{"formula": "antifluorite dipotassium monoxide", "experiment": "formation enthalpy = -1.249 eV/atom (298 K)", "xc": "SCAN", "formation enthalpy [eV atom⁻¹]": -1.2}
{"formula": "orpiment (arsenious sulfide)", "sg": "P2_1/c", "experiment": "volume = 23.14 Å³/atom (diffraction)", "xc": "optB86b-vdW", "volume [Å³ per atom]": 23}
{"formula": "Na1 O3 Os1", "sg": "Pnma", "experiment": "a = 5.383, b = 7.576, c = 5.324 Å (powder, X-ray diffraction at ambient conditions, on the paper's own axes)", "xc": "BLYP", "length of lattice vector a [Å]": 5.474, "cell parameter along the b axis [Å]": 7.698, "c-axis length [Å]": 5.417}
{"formula": "scheelite-type lead tungsten oxide", "sg": "I4_1/a", "experiment": "static permittivity = 21.4 (ceramic, microwave frequency)", "xc": "DFT (PBEsol)", "static dielectric constant ε0": 23}